Calculated properties

According to HSE06 hybrid DFT, alpha-copper gallium oxide (+0.75% uniaxial strain along [11-20]) has a volume of 11.1 Å³/atom. Experiment gives unstrained CuGaO2 (R-3m) a volume of 11.32 Å³/atom (diffraction).